{"formula": "Ca4LaO(BO3)3", "sg": "Cm", "xc": "AM05", "unit-cell edge length a [Å]": 8.136, "unit-cell parameter b [Å]": 16.034, "c [Å]": 3.619, "lattice angle β [deg]": 101.41, "experiment": "a = 8.168, b = 16.081, c = 3.63 Å (X-ray diffraction, on the paper's own axes)"}
{"formula": "phenakite-type Li2BeF4", "xc": "rev-vdW-DF2", "unit-cell edge length a [Å]": 13.389, "c [Å]": 8.964, "experiment": "a = 13.29, c = 8.91 Å (Be2SiO4 type, single crystal, hexagonal cell, single-crystal X-ray diffraction)"}
{"formula": "LiEuPSe4", "sg": "Ama2, No. 40", "xc": "BEEF-vdW", "unit-cell edge length a [Å]": 9.844, "unit-cell parameter b [Å]": 10.050, "c [Å]": 7.696, "experiment": "a = 10.559, b = 10.415, c = 6.492 Å (crystal structure refinement, on the paper's own axes)"}
{"formula": "6H-perovskite Ba3ZnSb2O9", "xc": "HSE06+D3", "unit-cell edge length a [Å]": 5.797, "c [Å]": 14.346, "experiment": "a = 5.857 Å (6-layer polytype, 295 K, powder X-ray diffraction)"}
{"formula": "Ba2In2Se5", "sg": "Pbca", "xc": "MS2", "unit-cell edge length a [Å]": 12.348, "unit-cell parameter b [Å]": 13.722, "c [Å]": 13.256, "experiment": "a = 12.225, b = 13.657, c = 13.182 Å (diffraction, on the paper's own axes)"}
{"formula": "LaNiO2", "sg": "P4/mmm, No. 123", "xc": "vdW-DF-cx", "unit-cell edge length a [Å]": 3.914, "c [Å]": 3.340, "experiment": "a = 3.958, c = 3.363 Å (infinite-layer tetragonal, 300 K, powder XRD)"}
{"formula": "TmNi2B2C", "sg": "I4/mmm, No. 139", "xc": "HSE06", "unit-cell edge length a [Å]": 3.484, "c [Å]": 10.309, "experiment": "a = 3.487, c = 10.586 Å (295 K, neutron diffraction)"}
{"formula": "bcc Fe", "xc": "r2SCAN+D3", "unit-cell edge length a [Å]": 2.855, "experiment": "a = 2.86 Å"}
{"formula": "monoclinic MgWO4", "xc": "MS2", "unit-cell edge length a [Å]": 4.681, "unit-cell parameter b [Å]": 5.675, "c [Å]": 4.916, "lattice angle β [deg]": 90.60, "experiment": "a = 4.689, b = 5.675, c = 4.928 Å (wolframite, powder x-ray diffraction, on the paper's own axes)"}
{"formula": "K2Hg3Sn2S8", "sg": "Aea2, No. 41", "xc": "vdW-DF2", "unit-cell edge length a [Å]": 20.258, "unit-cell parameter b [Å]": 10.206, "c [Å]": 8.874, "experiment": "a = 19.563, b = 9.853, c = 8.467 Å (single crystal, single-crystal X-ray diffraction, on the paper's own axes)"}
{"formula": "xenotime YPO4", "xc": "vdW-DF3-opt2", "unit-cell edge length a [Å]": 6.899, "c [Å]": 6.041, "experiment": "a = 6.885, c = 5.982 Å"}
{"formula": "HfB2O5", "sg": "P2_1/c, No. 14", "xc": "SCAN", "unit-cell edge length a [Å]": 4.367, "unit-cell parameter b [Å]": 6.886, "c [Å]": 8.948, "lattice angle β [deg]": 90.72, "experiment": "a = 4.385, b = 6.906, c = 8.976 Å (X-ray diffraction, on the paper's own axes)"}
{"formula": "CsDyZnTe3", "sg": "Cmcm, No. 63", "xc": "HSE06+D3", "unit-cell edge length a [Å]": 4.314, "unit-cell parameter b [Å]": 16.300, "c [Å]": 11.441, "experiment": "a = 4.384, b = 16.709, c = 11.619 Å (153 K, diffraction, on the paper's own axes)"}
{"formula": "GdVO4", "sg": "I4_1/amd, No. 141", "xc": "revPBE+D3", "unit-cell edge length a [Å]": 7.217, "c [Å]": 6.362, "experiment": "a = 7.21, c = 6.346 Å (298 K, powder XRD)"}
{"formula": "L12 ScPt3", "xc": "BEEF-vdW", "unit-cell edge length a [Å]": 4.028, "experiment": "a = 3.958 Å (ordered Cu3Au type)"}
{"formula": "marcasite-type FeSe2", "xc": "AM05", "unit-cell edge length a [Å]": 4.716, "unit-cell parameter b [Å]": 5.682, "c [Å]": 3.542, "experiment": "a = 4.783, b = 5.777, c = 3.579 Å (50 K, diffraction, on the paper's own axes)"}
{"formula": "Ti2CS", "sg": "P63/mmc", "xc": "r2SCAN0", "unit-cell edge length a [Å]": 3.179, "c [Å]": 11.154, "experiment": "a = 3.21, c = 11.2 Å (hexagonal)"}
{"formula": "YIG (Y3Fe5O12)", "xc": "PBE0", "unit-cell edge length a [Å]": 12.367, "experiment": "a = 12.38 Å (garnet, undoped)"}
{"formula": "tetradymite-type Sb2Te2Se", "sg": "R-3m", "xc": "r2SCAN+D4", "unit-cell edge length a [Å]": 4.202, "c [Å]": 30.705, "experiment": "a = 4.188, c = 29.937 Å (302 K, diffraction)"}
{"formula": "Hg3Se2Br2", "sg": "C2/m, No. 12", "xc": "PBE", "unit-cell edge length a [Å]": 19.104, "unit-cell parameter b [Å]": 9.659, "c [Å]": 9.774, "lattice angle β [deg]": 90.51, "experiment": "a = 17.529, b = 9.408, c = 9.775 Å (on the paper's own axes)"}
{"formula": "Sb2O5", "sg": "C2/c, No. 15", "xc": "PBEsol", "unit-cell edge length a [Å]": 12.724, "unit-cell parameter b [Å]": 4.827, "c [Å]": 5.462, "lattice angle β [deg]": 103.70, "experiment": "a = 12.65, b = 4.78, c = 5.42 Å (powder, X-ray diffraction, on the paper's own axes)"}
{"formula": "Cu2MnAl Heusler alloy", "sg": "Fm-3m, No. 225", "xc": "optB88-vdW", "unit-cell edge length a [Å]": 5.923, "experiment": "a = 5.949 Å"}
{"formula": "CsInTe2", "sg": "C2/c, No. 15", "xc": "vdW-DF3-opt2", "unit-cell edge length a [Å]": 12.366, "unit-cell parameter b [Å]": 12.366, "c [Å]": 18.171, "lattice angle β [deg]": 99.72}
{"formula": "D019 Mn3Ge", "xc": "revPBE+D3", "unit-cell edge length a [Å]": 5.096, "c [Å]": 4.162, "experiment": "a = 5.347 Å (D0_19, composition Mn3.4Ge)"}